First-principles data

Within PBEsol+D3(BJ), C₁₆H₂₄Cl₂N₂O₄ (#2) (+1% biaxial strain in the (001) plane) is found to have a computed bandgap of 1.58 eV.

NbAu₆Zn (#123) was studied in PBEsol, where its computed bandgap equals 0.00 eV.

Cu₃Ag (#59) (on the lattice of Cu3In) was studied in BEEF-vdW, where its computed bandgap equals 0.00 eV.

Sn₄SeS₃ (#6) (-3.6% biaxial strain in the (010) plane, other dimensions held) was studied in HSE06, where its computed bandgap equals 0.56 eV. Experimentally, SnS0.75Se0.25 (alloy, orthorhombic, Pnma) has a smallest direct gap of 1.2 eV (film, UV-Vis transmission).

MoBr₃ (#221) was studied in r2SCAN (remark: not the ground state), where its computed bandgap equals 0.00 eV.

Within r2SCAN, La₃Cu₃Bi₄ (#220) (+2% uniaxial strain along [110], other dimensions held) is found to have a computed bandgap of 0.42 eV.

Na₂PbI₄ (#65) was studied in B1WC, where its computed bandgap equals 3.68 eV.

Within HSE06, In5P2Sb3 (Immm) is found to have a computed bandgap of 0.00 eV.

Ag₃BiTe₄ (#12) was studied in HLE17, where its computed bandgap equals 0.00 eV.

Within HSE06+D3(BJ), V₂MoTe₆ (#12) (+1.5% uniaxial strain along [100], other dimensions held) is found to have a computed bandgap of 0.00 eV.

Within HSE06, MnVSe₃ (#11) (+2.25% biaxial strain in the (001) plane) is found to have a computed bandgap of 0.00 eV.

Within HISS, Ta₄Pd (#87) is found to have a computed bandgap of 0.00 eV.

BaAl₂SnO₆ (#14) (at 2.5 GPa) was studied in HSE06@PBE, where its computed bandgap equals 4.89 eV.

Within rev-vdW-DF2, rhombohedral graphite (C) (#166) (+1% uniaxial strain along [11-20], other dimensions held) is found to have a computed bandgap of 0.00 eV. As measured, unstrained C (phase not stated) has a band gap of 5.48 eV (0 K, indirect).

Within HISS, AuTl (#62) (remark: doubtful: it relaxed to a cell whose proportions differ from the given one's by over 8%) is found to have a computed bandgap of 0.00 eV. Measurements on AuTl (phase not stated) find a band gap of 0 eV (a metal, no gap).

Within PBEsol+D3, CeGaO₃ (#221) is found to have a computed bandgap of 0.00 eV.

Within LDA, TaNb2MoC4 (P-1) (P-1 order) is found to have a computed bandgap of 0.00 eV.

Within HSEsol, CoPSe (#14) (-1.2% biaxial strain in the (100) plane) is found to have a computed bandgap of 0.91 eV.

Within DD-PBE0, YBiC3N6 (Cm) is found to have a computed bandgap of 3.01 eV.

Y₂InGa₂N₅ (#107) was studied in PBEsol, where its computed bandgap equals 0.33 eV.

PtS (#84) (+0.75% shear strain between [100] and [001]) was studied in MS-PBEl, where its computed bandgap equals 0.32 eV. Experiment gives PtS (tetragonal, B17, P42/mmc) a band gap of 0.64 eV (polycrystal, thermal gap, p-type).

MgIn₂HfO₆ (#148) (-1.5% uniaxial strain along [1-100], other dimensions held) was studied in HSE06, where its computed bandgap equals 4.30 eV.

SbSeBr (P63mc) (on the lattice of SbSeCl) was studied in DSH, where its computed bandgap equals 1.40 eV. Measurements on unstrained SbSeBr (SbSI type, Pnma) find a band gap of 1.84 eV.

Within HSE06, TiTaRu₃Al₃ (#25) is found to have a computed bandgap of 0.00 eV.